Crystal & Symmetry & Case & Method & Remark & Result & experiment \\
\hline
Mn3WO6 & R-3 & - & LDA & not the ground state & max. atomic spin moment ms 4.255 μ_B & Mn3WO6 (Ni3TeO6-type, R3): ordered moment = 4.4 μB (for Mn, 5 K, neutron powder diffraction) \\
CrF₆Na₂ & P3̄, No. 147 & - & r²SCAN & - & max. atomic spin moment ms 1.970 μ_B & - \\
Ca₂MnS₃ & C2/m, No. 12 & pressure: 4 GPa & HSE06 & - & max. atomic spin moment ms 4.392 μ_B & - \\
Br₃H₄MnN & P6₃, No. 173 & - & PBEsol+SOC & not the ground state & max. atomic spin moment ms 4.397 μ_B; largest single-atom μ_orb (magnitude) 0.010 μ_B & - \\
Ti2Cu3 & I4/mmm & - & HSE06 & doubtful: the k-mesh, or the interpolation on it, may be too coarse & max. atomic spin moment ms 0.594 μ_B & - \\
W2VO6 & P42/mnm & - & HISS & - & max. atomic spin moment ms 1.621 μ_B & - \\
CCr₂PtW & P4/mmm, No. 123 & using the WCr₂PtN cell parameters & HSE03 & - & max. atomic spin moment ms 2.598 μ_B & - \\
BaInVF6 & P3m1 & spins 120° spiral & GGA-PBEsol & - & max. atomic spin moment ms 1.472 μ_B; energy relative to the ferromagnetically initialized solution 0.377 meV per V atom & - \\
SrRuFeO6 & P312 & - & B3LYP & - & max. atomic spin moment ms 2.592 μ_B & - \\
CaCu₃Ge₃O₁₂Si & R3̄, No. 148 & - & GGA-PBEsol & - & max. atomic spin moment ms 0.615 μ_B & - \\
SrMnIn3 & Pm-3m & +1% uniaxial strain along [001] & LDA & - & max. atomic spin moment ms 1.994 μ_B; total energy per atom referenced to zero strain 1.274 meV per atom; uniaxial normal stress (compression negative) 1.594 GPa & - \\
CoK₅O₂Se & P4/mmm, No. 123 & - & AM05+U+SOC & - & max. atomic spin moment ms 1.908 μ_B; largest single-atom μ_orb (magnitude) 0.010 μ_B & - \\
PtS₆TiV & Cm, No. 8 & under biaxial strain of -1% in the (010) plane & HSE06+D3(BJ) & - & max. atomic spin moment ms 1.173 μ_B & - \\
CrSbZr & Pnma, No. 62 & - & mBEEF & - & max. atomic spin moment ms 3.330 μ_B & - \\
F₆GeK₂Mn & R3̄, No. 148 & +2% (0001) biaxial strain, out-of-plane dimension fixed & HSE06 & - & max. atomic spin moment ms 4.641 μ_B; total energy per atom referenced to zero strain 4.566 meV per atom; average in-plane stress (tensile positive) 2.588 GPa & - \\
MnPtTiTl & F4̄3m, No. 216 & - & HSE06 & doubtful & max. atomic spin moment ms 4.120 μ_B & - \\
VO & I-4m2 & - & r²SCAN & - & max. atomic spin moment ms 1.687 μ_B & - \\
BaCoO₆PbU & I4̄m2, No. 119 & - & PBEsol+U & doubtful: the run may have ended in a false, metastable or unconverged electronic or spin state & max. atomic spin moment ms 2.884 μ_B & - \\
SnVF5 & Immm & spins alternating (110) planes & LDA+U & - & max. atomic spin moment ms 1.837 μ_B & - \\
FeAsO4 & C2 & on the lattice of FePO4 & HSE06 & - & max. atomic spin moment ms 4.164 μ_B & unstrained FeAsO4 (P21/c): ordered moment = 4.01 μB (for Fe, 4.2 K, time-of-flight neutron powder diffraction) \\
AsCrSe & Pca2₁, No. 29 & up-up-down-down magnetic structure & GGA-PBEsol & - & max. atomic spin moment ms 2.832 μ_B; magnetic energy difference ΔE vs. the FM-start calculation 62.09 meV per Cr atom & - \\
CrMoN₂ & P4/mmm, No. 123 & pressure: 9 GPa & HSE06 & doubtful: the run may have ended in a false, metastable or unconverged electronic or spin state & max. atomic spin moment ms 2.664 μ_B & - \\
gadolinium orthovanadate & P2/c, No. 13 & using the GdTaO₄ cell parameters & GGA-PBEsol & - & max. atomic spin moment ms 6.881 μ_B & - \\
Cl₁₂NiTa₂ & P1̄, No. 2 & under uniaxial strain of -3.6% in the [100] direction & PBEsol+SOC & - & max. atomic spin moment ms 1.394 μ_B; largest single-atom μ_orb (magnitude) 0.145 μ_B & - \\
CdCrO₁₀Si₄ & P4/ncc, No. 130 & using the MgCrSi₄O₁₀ cell parameters & r²SCAN & - & max. atomic spin moment ms 3.139 μ_B & - \\
CoCs₅O₂S & P4/mmm, No. 123 & - & PBE0-1/3 & - & max. atomic spin moment ms 1.959 μ_B & - \\
C₈H₃₂B₆CrO₂ & P2₁/c, No. 14 & pressure: 1.5 GPa & DD-PBE0 & not the ground state; doubtful: the cells may be in different spin or electronic states, so their differences needn't come from the stated change & max. atomic spin moment ms 3.596 μ_B & - \\
Cd₂Mn₂SSe₃ & P1, No. 1 & under uniaxial strain of +2.4% in the [001] direction & PBEsol+SOC & - & max. atomic spin moment ms 4.223 μ_B; largest single-atom μ_orb (magnitude) 0.011 μ_B & - \\
F₆FeTl & R3̄, No. 148 & - & PBEsol+SOC & - & max. atomic spin moment ms 4.119 μ_B; largest single-atom μ_orb (magnitude) 0.011 μ_B & - \\
CoN₃Sr₃ & Cmcm, No. 63 & - & GGA-PBEsol & - & max. atomic spin moment ms 1.166 μ_B & - \\
copper(II) niobate & C2/m, No. 12 & - & LDA & not the ground state & max. atomic spin moment ms 0.587 μ_B & - \\
MnTe & P63/mmc & +1% biaxial strain in the (0001) plane & HSE06 & - & max. atomic spin moment ms 4.325 μ_B & unstrained MnTe (NiAs type, P63/mmc): ordered moment = 5 μB (for Mn) \\